At the DFT-r2SCAN level, P substituting for As in β-BaZn2As2 (I4/mmm) (1 in 10) shows a lattice parameter along the a axis of 4.103 Å, a c of 13.60 Å, a mean dopant–neighbour distance over the 4 closest atoms of 2.473 Å and an atomic volume change ΔΩ/Ω_0 of -0.764 %.
According to DFT-PBEsol, substitutional arsenic on the phosphorus site in LaIrP (I41md) (on 1 of 10 sublattice sites) has a lattice parameter along the a axis of 4.126 Å, a c of 14.26 Å, a mean dopant–neighbour distance over the 3 closest atoms of 2.509 Å and an atomic volume change ΔΩ/Ω_0 of 0.758 %.
At the DFT-PBEsol level, CoCuAl2 (Pmn21) shows a lattice parameter along the a axis of 4.136 Å, a b of 4.725 Å, a c of 5.029 Å, a density of 5.963 g cm⁻³, an average distance from each atom to its closest neighbor of 2.465 Å and a min. internuclear distance of 2.454 Å.
At the DFT-PBE level, Zn substituting for Al in ScAlO3 (R32) (1 in 8) shows a lattice parameter along the a axis of 5.128 Å, a c of 13.81 Å, a mean dopant–neighbour distance over the 6 closest atoms of 2.131 Å and an atomic volume change ΔΩ/Ω_0 of 1.456 %.
At the DFT-PBE level, PtCo2Si6 (Immm) shows a lattice parameter along the a axis of 3.850 Å, a b of 5.649 Å and a c of 11.54 Å.
According to DFT-r2SCAN, substitutional bromine on the oxygen site (site 1 of 4) in ordered LuTa0.5Nb0.5O4 (P2) (on 1 of 16 sublattice sites) has a lattice parameter along the a axis of 5.031 Å, a b of 5.905 Å, a c of 5.400 Å, an average distance from the impurity site to its closest neighbour of 2.566 Å and an atomic volume change ΔΩ/Ω_0 of 12.62 %.
At the DFT-r2SCAN level, potassium tetrafluoroiodate(III) (KIF4) (Fmmm) shows a lattice parameter along the a axis of 8.920 Å and a b of 8.921 Å.
At the DFT-r2SCAN level, Si5C3 (P1) shows a lattice parameter along the a axis of 3.198 Å, a b of 5.680 Å and a c of 5.739 Å.
At the DFT-PBE level, Zr3CN (R3c) shows a lattice parameter along the a axis of 5.707 Å, a c of 15.95 Å, a density of 6.635 g cm⁻³, an average distance from each atom to its closest neighbor of 2.284 Å and an average bond length from N to its 6 closest atoms of 2.306 Å.
At the DFT-PBE level, substitutional tin on the indium site in InGaAlP3 (P3m1) (on 1 of 4 sublattice sites) shows a lattice parameter along the a axis of 4.009 Å, a c of 9.806 Å, a mean dopant–neighbour distance over the 4 closest atoms of 2.542 Å and an atomic volume change ΔΩ/Ω_0 of 0.489 %.
According to DFT-PBE, FePtNi2 (P-6m2) has a lattice parameter along the a axis of 2.637 Å, a c of 8.385 Å, a density of 12.11 g cm⁻³, an average distance from each atom to its closest neighbor of 2.522 Å and a min. internuclear distance of 2.484 Å.
According to DFT-PBEsol, Ga substituting for Co in V3Co (Pm-3n) (25% Ga) has a lattice parameter along the a axis of 4.637 Å, a mean dopant–neighbour distance over the 12 closest atoms of 2.630 Å and an atomic volume change ΔΩ/Ω_0 of 2.233 %.
According to DFT-PBEsol, CoNiAs2 (Pmma) has a lattice parameter along the a axis of 4.944 Å, a b of 3.570 Å, a c of 6.167 Å, a density of 8.160 g cm⁻³, an average distance from each atom to its closest neighbor of 2.387 Å and an average bond length from As to its 6 closest atoms of 2.401 Å.
According to DFT (LDA), substitutional yttrium on the strontium site in ordered Ba0.5Sr0.5O (R-3m) (on 1 of 7 sublattice sites) has a lattice parameter along the a axis of 3.686 Å, a c of 18.32 Å, a mean dopant–neighbour distance over the 6 closest atoms of 2.335 Å and an atomic volume change ΔΩ/Ω_0 of -2.457 %.
At the DFT-PBE level, potassium aluminium molybdate (KAlMo2O8) (P-3m1) shows a lattice parameter along the a axis of 5.602 Å, a c of 7.327 Å, a density of 3.218 g cm⁻³, an average distance from each atom to its closest neighbor of 1.871 Å and a min. internuclear distance of 1.724 Å. In the lab, it shows a = 5.545, c = 7.07 Å (X-ray diffraction) and a density of 3.42 g/cm³ (directly measured density).
At the DFT-PBE level, ordered CdSe0.5Te0.5 (R3m) shows a lattice parameter along the a axis of 4.541 Å and a c of 44.43 Å.
According to DFT-PBEsol, ordered NiGe0.5Si0.5 (P21) has a lattice parameter along the a axis of 4.586 Å, a b of 4.525 Å, a c of 4.599 Å, a density of 7.592 g cm⁻³, an average distance from each atom to its closest neighbor of 2.362 Å and a conventional unit-cell parameter β of 91.32 deg.
At the DFT-PBE level, Si substituting for In in zinc-blende InAs (F-43m) (6.25% Si) shows a lattice parameter along the a axis of 6.167 Å, a mean dopant–neighbour distance over the 4 closest atoms of 2.449 Å and an atomic volume change ΔΩ/Ω_0 of -0.952 %.
At the DFT-PBE level, N substituting for C (site 2 of 2) in 4H-SiC (P63mc) (1 in 16) shows a lattice parameter along the a axis of 3.090 Å, a c of 10.11 Å, a mean dopant–neighbour distance over the 4 closest atoms of 1.931 Å and an atomic volume change ΔΩ/Ω_0 of -0.492 %.
According to r²SCAN+D3(BJ), substitutional molybdenum on the tungsten site (next to 3 S and 3 Te) in ordered WSSe0.5Te0.5 (P3m1) (on 1 of 8 sublattice sites) has a lattice parameter along the a axis of 3.287 Å, a c of 13.02 Å, a mean dopant–neighbour distance over the 6 closest atoms of 2.557 Å and an atomic volume change ΔΩ/Ω_0 of -0.029 %.
According to DFT-PBE, Cd6Te5Se (P31m) has a lattice parameter along the a axis of 8.011 Å, a c of 7.585 Å, a density of 5.482 g cm⁻³, an average distance from each atom to its closest neighbor of 2.793 Å and an average bond length from Cd to its 4 closest atoms of 2.838 Å.
At the DFT-PBE level, LiNbO3-type zinc tin trioxide shows a lattice parameter along the a axis of 5.339 Å, a c of 14.20 Å, a density of 6.596 g cm⁻³, an average distance from each atom to its closest neighbor of 2.029 Å and a min. internuclear distance of 2.018 Å. When it is measured, a = 5.262, c = 14.003 Å (powder).
At the DFT-PBE level, Sc2CSe (P3m1) shows a lattice parameter along the a axis of 3.821 Å, a c of 6.771 Å, a density of 3.509 g cm⁻³, an average distance from each atom to its closest neighbor of 2.246 Å and a min. internuclear distance of 2.059 Å.
At the DFT-PBEsol level, substitutional phosphorus on the carbon site (site 4 of 7) in SnSi6C7 (R3m) (dopant: P, 4.76%) shows a lattice parameter along the a axis of 3.176 Å, a c of 54.80 Å, a mean dopant–neighbour distance over the 4 closest atoms of 2.194 Å and an atomic volume change ΔΩ/Ω_0 of 2.689 %.
According to DFT-r2SCAN, substitutional sulfur on the carbon site in HfZrCN (R3m) (on 1 of 7 sublattice sites) has a lattice parameter along the a axis of 3.293 Å, a c of 16.11 Å, a mean dopant–neighbour distance over the 6 closest atoms of 2.492 Å and an atomic volume change ΔΩ/Ω_0 of 2.710 %.
At the DFT-r2SCAN level, ordered In0.5Al1.5O3 (R3) shows a lattice parameter along the a axis of 4.952 Å and a c of 13.31 Å.
According to DFT-PBE, Zr4C3N (R-3m) has a lattice parameter along the a axis of 3.316 Å, a c of 32.42 Å, a density of 6.695 g cm⁻³, an average distance from each atom to its closest neighbor of 2.319 Å and a min. internuclear distance of 2.295 Å.
At the DFT-PBEsol level, A15 Nb3Au shows a lattice parameter along the a axis of 5.170 Å. Experimentally, it has a = 5.203 Å (A15, arc-melted, annealed 1 week at 1400 C).
At the rev-vdW-DF2 level, FeC2N2S2 (C2/m) shows a lattice parameter along the a axis of 10.48 Å, a b of 3.617 Å, a c of 6.073 Å, a density of 2.531 g cm⁻³, an average distance from each atom to its closest neighbor of 1.424 Å and a conventional unit-cell parameter β of 101.5 deg. Measurements on FeC2N2S2 (C2/m) find a = 10.63, b = 3.742, c = 6.168 Å (10 K, neutron powder diffraction, on the paper's own axes).
At the DFT-PBE level, Fe2CoNi (P4/mmm) shows a lattice parameter along the a axis of 2.905 Å, a c of 5.458 Å, a density of 8.267 g cm⁻³, an average distance from each atom to its closest neighbor of 2.464 Å and a min. internuclear distance of 2.462 Å.
At the DFT-PBEsol level, VFePd3Ni3 (P-4m2) shows a lattice parameter along the a axis of 3.682 Å, a c of 7.366 Å, a density of 10.01 g cm⁻³, an average distance from each atom to its closest neighbor of 2.572 Å and an average bond length from Fe to its 12 closest atoms of 2.576 Å.
At the r²SCAN+D3(BJ) level, YCI (C2/m) shows a lattice parameter along the a axis of 7.239 Å, a b of 3.885 Å, a c of 10.49 Å, a density of 5.139 g cm⁻³, an average distance from each atom to its closest neighbor of 2.249 Å and a conventional unit-cell parameter β of 93.81 deg. In experiments on it, a = 7.174, b = 3.866, c = 10.412 Å (diffraction structure determination, on the paper's own axes).